Calculated properties

[hybrid DFT (HSE06)] Br₆RbV (F4̄3m, #216): unit-cell parameter a = 10.57 Å, crystallographic density Dx = 3.459 g/cc, mean NN distance = 2.585 Å, shortest V–neighbor distance in the first coordination shell = 2.419 Å, largest V–ligand distance in the first coordination shell = 2.419 Å
[AM05] ordered Fe₃Ga₀.₅Al₀.₅ (P4/mmm, #123): formation energy from the elements = -0.2 eV atom⁻¹
[r²SCANh] C20H16Br2 (P-1), at 1.5 GPa: calculated energy gap = 4.0 eV
[DFT (PBEsol)] CsBe4P3 (P4/mmm): elastic Debye temperature θD = 473.6 K
[DFT-LDA] Br₈C₁₀N₂ (P2₁/c, #14) (remark: doubtful): directionally averaged hole effective mass (harmonic mean) = 3.533 m_e
[HSE06+D3] AlClS (R3m, #160): strong-absorption onset (α = 10 μm⁻¹) = 6.104 eV, reflectance R at λ = 589 nm = 10.04 %, refractive index at a wavelength of 589 nm = 1.928, extinction coefficient at 589 nm = 0.000, refractive index at a wavelength of 193 nm = 2.715, extinction coefficient at 193 nm = 0.281
[DFT (PBEsol)] AsCuOPd (P4/nmm, #129): volume = 16 Å³ per atom
[DFT (r2SCAN)] ordered GaAsSe₁.₅Te₁.₅ (P2/m, #10): shortest Te–neighbor distance in the first coordination shell = 2.706 Å, largest Te–ligand distance in the first coordination shell = 2.907 Å
[GFN1-xTB (tight binding)] Zr4SnSe10 (C2/m) (remark: doubtful: it relaxed to a cell whose proportions differ from the given one's by over 8%): density of states within about 0.4 eV of the Fermi energy = 0.630 states/eV per atom
[SG4] ordered Si₀.₅Sn₀.₅ (P4₁22, #91), sheared by +5.4% between the [100] and [001] axes: E_strain = 8.896 meV atom⁻¹, shearing stress = 2.015 GPa
[DFT-LDA] OSe₂ (C2, #5): directionally averaged hole effective mass (harmonic mean) = 1.076 m_e
[AM05] face-centered tetragonal In, uniaxial [001] strain of +3%: reflectance R at λ = 589 nm = 88.42 %, refractive index at a wavelength of 589 nm = 1.117, extinction coefficient at 589 nm = 5.841, refractive index at a wavelength of 193 nm = 0.124, extinction coefficient at 193 nm = 1.740 [experimental value: unstrained In (I4/mmm): refractive index = 1.76 (at 1000 nm)]
[DFT-LDA] TaRu4Au (F-43m): volume = 15 Å³ per atom
[PET-OMat-S (machine-learned potential)] Ge₄Ni₄RuTi₃ (P3m1, #156): formation energy from the elements = -0.3 eV atom⁻¹
[DFT (r2SCAN)] MoPd4 (I4/mmm): volume = 15 Å³ per atom
[SevenNet-0+D3(BJ) (machine-learned potential)] ordered PtS₁.₆Se₀.₄ (P3̄m1, #164), pressurized to 2 GPa: volume = 18 Å³ per atom
[DFT-LDA] GaP₅ (C2/c, #15), pressurized to 6 GPa: volume = 15 Å³ per atom
[DFT (PBEsol)] CoFe₃Si₄ (R3, #146), +1.2% equibiaxial strain in (0001): lattice strain perpendicular to the (0001) planes = -0.700 %
[DFT (r2SCAN)] Al₂TaZn (P4/mmm, #123): formation energy from the elements = -0.2 eV atom⁻¹
[DFT (r2SCAN)] Al₃LaPd₂RhY₂ (Amm2, #38): reflectance R at λ = 589 nm = 51.00 %, refractive index at a wavelength of 589 nm = 2.637, extinction coefficient at 589 nm = 2.881, refractive index at a wavelength of 193 nm = 1.123, extinction coefficient at 193 nm = 1.907
[PBEsol+DMFT] Co₃CrV₄ (P4/mmm, #123): calculated energy gap = 0.0 eV
[DFT-LDA] Rb2Pt3S4 (Fmmm), -1% biaxial strain in the (001) plane: volume = 23 Å³ per atom [experimental value: unstrained Rb2Pt3S4 (Fmmm): volume = 25.59 Å³/atom (diffraction)]
[DFT (PBEsol)] Sr6AlInO2 (Fm-3m), +1.5% biaxial strain in the (001) plane, other dimensions held: density of states within about 0.2 eV of the Fermi energy = 0.962 states/eV per atom, E_strain = 2.957 meV atom⁻¹, average in-plane stress (σxx + σyy)/2 (tensile > 0) = 1.252 GPa
[DFT (PBEsol)] CuPdPtRu (F4̄3m, #216): formation energy from the elements = 0.3 eV atom⁻¹
[r²SCAN+rVV10] Pb3Hg2Te5 (R-3m): calculated energy gap = 0.0 eV
[HISS] Ge₂Ni₂PtTi (P4mm, #99): calculated energy gap = 0.0 eV
[WC] PuZn₂ (P6/mmm, #191): density of states within about 0.2 eV of the Fermi energy = 1.624 states/eV per atom, Fermi velocity averaged over the Fermi surface = 1.504 10⁵ m/s, spin polarization near the Fermi level = 70.83 %, max. atomic spin moment ms = 4.903 Bohr magnetons
[r²SCAN+D3(BJ)] ordered BiAlTe₁.₅S₁.₅ (Pm, #6): directionally averaged hole effective mass (harmonic mean) = 0.474 m_e
[DFT (r2SCAN)] ReS₆Se₂Ta₃ (Imm2, #44), -3% equibiaxial strain in (010): calculated energy gap = 0.0 eV
[MS0] AsIrLaPRu (Imm2, #44): calculated energy gap = 0.0 eV
[TM] CaCu₂Ga (R3̄m, #166): density of states within about 0.2 eV of the Fermi energy = 0.424 states/eV per atom, Fermi velocity averaged over the Fermi surface = 7.157 10⁵ m/s
[BLYP] CrF₆Na (Fm3̄m, #225), fixed NaMoF₆ cell: total magnetic moment per atom = 0.1 Bohr magnetons per atom